[hybrid DFT (HSE06)] WSSe in P-3m1: calculated band gap = 1.22 eV; vs measured: WSSe (P3m1): optical gap 1.84 eV (film, 1 layer, photoluminescence band centre)
[PET-OMAD-S (machine-learned potential)] Zn2HgSeTe2 in P3m1, (10-10)-plane biaxial strain: +4.5%, cell clamped out of plane: lowest optical phonon at the zone centre (negative if imaginary) = 28.90 cm⁻¹